Computed values

cubic TiBr2 (Fm-3m, #225) was studied in DFT-LDA (remark: doubtful: it includes the strain energy of another functional's geometry), where its E_form equals -1.13 eV atom⁻¹. Experimentally, TiBr2 (P-3m1) has a formation enthalpy of -405.43 kJ/mol (powder, 298 K).

CdF2 (P3121) was studied in r2SCAN meta-GGA, where its E_form equals -2.30 eV atom⁻¹. In the lab, CdF2 (C1 (fluorite), Fm-3m) shows a formation enthalpy of -700.4 kJ/mol (298.15 K).

Within r2SCAN meta-GGA, trigonal ScAlN2 (P3m1, #156) (remark: doubtful: it includes the strain energy of another functional's geometry) is found to have an E_form of -1.65 eV atom⁻¹.

orthorhombic Ni2SbAsO6 (Cmcm, #63) was studied in PBE+U, where its E_form equals -1.53 eV atom⁻¹.

Within DFT (PBE), orthorhombic SnTiO3 (Amm2, #38) is found to have an E_form of -2.24 eV atom⁻¹.

Within PET-OMat-S (machine-learned potential), orthorhombic HfTiSi4 (F222, #22) is found to have an E_form of -0.48 eV atom⁻¹.

Within DFT (PBEsol), hexagonal InGaGe (P6_3/mmc, #194) is found to have an E_form of 0.13 eV atom⁻¹.

Within r2SCAN meta-GGA, hexagonal Au2In (P6_3/mmc, #194) is found to have an E_form of -0.12 eV atom⁻¹.

rhombohedral BiTe (R-3m, #166) was studied in DFT-LDA (remark: doubtful: it includes the strain energy of another functional's geometry), where its E_form equals -0.10 eV atom⁻¹. Experiment gives BiTe (P-3m1) a formation enthalpy of -34 kJ/mol (298 K, EMF of concentration cells).

Within DFT (PBE), orthorhombic PdIrSi (Amm2, #38) (remark: doubtful: it includes the strain energy of another functional's geometry) is found to have an E_form of -0.48 eV atom⁻¹.

Within SevenNet-l3i5 (machine-learned potential), tetragonal KAuF4 (I4/mcm, #140) is found to have an E_form of -1.83 eV atom⁻¹.

Within DFT (PBE), RbSn2PCl6 (P4/mmm) is found to have an E_form of -0.64 eV atom⁻¹.

Within PBE+D3(BJ), cubic CaF2 (Fm-3m, #225) is found to have an E_form of -4.00 eV atom⁻¹. As measured, it has a formation enthalpy of -1228 kJ/mol (298 K).

hexagonal RbSr2AsI2 (P-6m2, #187) was studied in DFT (PBE) (remark: doubtful: it includes the strain energy of another functional's geometry), where its E_form equals -1.42 eV atom⁻¹.

tetragonal Nb5Ge3 was studied in DFT (PBE), where its E_form equals -0.49 eV atom⁻¹.

Ga4N3Bi (P-4m2) was studied in revPBE (remark: doubtful: it includes the strain energy of another functional's geometry), where its E_form equals -0.01 eV atom⁻¹.

trigonal Ga2SbI (P3m1, #156) was studied in PET-MAD-S 1.6 (machine-learned potential) (remark: doubtful: it includes the strain energy of another functional's geometry), where its E_form equals -0.10 eV atom⁻¹.

orthorhombic Li2VSe2 (I222, #23) was studied in r2SCAN meta-GGA (remark: doubtful: it includes the strain energy of another functional's geometry), where its E_form equals -1.05 eV atom⁻¹.

rhombohedral Pb2SSe (R3m, #160) was studied in PET-OMat-S (machine-learned potential) (remark: doubtful: it relaxed to a cell whose proportions differ from the given one's by over 8%), where its E_form equals -0.41 eV atom⁻¹.

Within PET-OMat-S (machine-learned potential), an isolated sheet of Nb3Se2S4 is found to have an E_form of -0.97 eV atom⁻¹.

Within PET-OMat-S (machine-learned potential), tetragonal In2BP2Sb (I4mm, #107) is found to have an E_form of 0.46 eV atom⁻¹.

Li2MgNb2O7 (I4/mmm) was studied in DFT (PBEsol), where its E_form equals -2.51 eV atom⁻¹.

trigonal Al4Se3S (P3m1, #156) was studied in r2SCAN+D3(BJ), where its E_form equals -0.87 eV atom⁻¹.

Within DFT (PBE), orthorhombic Cu2ZnSnSe4 (Ama2, #40) is found to have an E_form of -0.34 eV atom⁻¹. When Cu2ZnSnSe4 (I-4) is measured, the formation enthalpy is -392 kJ/mol (calorimetry of direct synthesis from the elements).

Nb4AsP3 (Cc) (Cc order with 50% unlike pairs) was studied in r2SCAN meta-GGA (remark: doubtful: it includes the strain energy of another functional's geometry), where its E_form equals -1.02 eV atom⁻¹.

monoclinic Pb6HgZnS8 (P2/m, #10) was studied in SevenNet-l3i5 (machine-learned potential), where its E_form equals -0.47 eV atom⁻¹.

Within DFT (PBEsol), Sc2InN3 (P-3m1) is found to have an E_form of -1.54 eV atom⁻¹.

Within PBEsol+D3(BJ), rhombohedral Be3CdS2Te2 (R3m, #160) is found to have an E_form of -0.51 eV atom⁻¹.

monoclinic ZrTa2Ge2Si4 (C2, #5) was studied in MACE-MPA-0 (machine-learned potential), where its E_form equals -0.41 eV atom⁻¹.

monoclinic Co2GeS2Se (P2_1, #4) was studied in PET-OMat-S (machine-learned potential), where its E_form equals -0.36 eV atom⁻¹.

Within MACE-MPA-0 (machine-learned potential), rhombohedral MgMn4S6 (R-3, #148) is found to have an E_form of -0.71 eV atom⁻¹.

Within MACE-MPA-0 (machine-learned potential), MoReTe4 (P-6m2) (remark: doubtful: it includes the strain energy of another functional's geometry) is found to have an E_form of -0.02 eV atom⁻¹.